Computed values

[DFT-PBEsol] Ba3SrTaNbSe9 in P3m1: formation enthalpy = -1.32 eV/atom
[DFT (r2SCAN)] LiCaScF6 in P3: formation enthalpy = -3.97 eV/atom
[DFT-PBEsol] Cd5STe4 in R3m, no. 160: formation enthalpy = -0.40 eV/atom
[DFT (r2SCAN)] SnGaHf4N2 in P-6m2, no. 187: formation enthalpy = -1.15 eV/atom
[MS-PBEl] AlCaAsO in P6_3mc, no. 186: formation enthalpy = -1.88 eV/atom
[PET-OMAD-S (machine-learned potential)] CdSn4Se5 in I4/m, no. 87: formation enthalpy = -0.45 eV/atom
[DFT-PBEsol] BaNbAuAs2 in I-4m2: formation enthalpy = -0.62 eV/atom
[vdW-DF] Ta3AlC in Cmcm (remark: doubtful: it includes the strain energy of another functional's geometry): formation enthalpy = -0.47 eV/atom
[DFT-PBEsol] Sc2ZrAlC in P4/mmm: formation enthalpy = -0.63 eV/atom
[hybrid DFT (HSE06)] Hg4SiGe3 in Pmm2, no. 25: formation enthalpy = 0.22 eV/atom
[hybrid DFT (HSE06)] AlMgB4 in Immm, no. 71 (remark: doubtful: it includes the strain energy of another functional's geometry): formation enthalpy = -0.13 eV/atom
[rev-vdW-DF2] LiSO3F in C2/m (remark: doubtful: it includes the strain energy of another functional's geometry): formation enthalpy = -1.91 eV/atom
[hybrid DFT (HSE06)] ZnGaPO in Pca21: formation enthalpy = -0.93 eV/atom
[DFT-PBEsol] Hg7S5SeTe in R3m: formation enthalpy = -0.08 eV/atom
[r²SCAN+rVV10] Mg2SnGeP4 in I-4: formation enthalpy = -0.39 eV/atom
[MS0] Ga3In2P3Te3 in Pmm2, no. 25: formation enthalpy = -0.30 eV/atom
[MS-B86bl] Sn3NiSr in I4mm, no. 107: formation enthalpy = -0.48 eV/atom
[DFT (r2SCAN)] Mo2WO8 in P-3m1, no. 164 (remark: doubtful: it includes the strain energy of another functional's geometry): formation enthalpy = -2.07 eV/atom
[r²SCAN+SOC] Tl5Br3I2 in C2/m, no. 12 (remark: doubtful: it includes the strain energy of another functional's geometry): formation enthalpy = -0.89 eV/atom
[hybrid DFT (HSE06)] ZrTiRu in I4mm (remark: doubtful: it includes the strain energy of another functional's geometry): formation enthalpy = -0.54 eV/atom
[WC] HfSiO4 in I41/amd (remark: doubtful: it includes the strain energy of another functional's geometry): formation enthalpy = -3.21 eV/atom; vs measured: formation enthalpy -2050 kJ/mol (powder, 298 K, drop solution calorimetry)
[r²SCAN+D3(BJ)-ATM] Bi2SnIn5SbTe in P1, no. 1: formation enthalpy = -0.15 eV/atom
[DFT-PBEsol] In2Ge2Te7 in Fd-3m: formation enthalpy = 0.14 eV/atom
[hybrid DFT (HSE06)] PtFe3 in R-3m: formation enthalpy = -0.19 eV/atom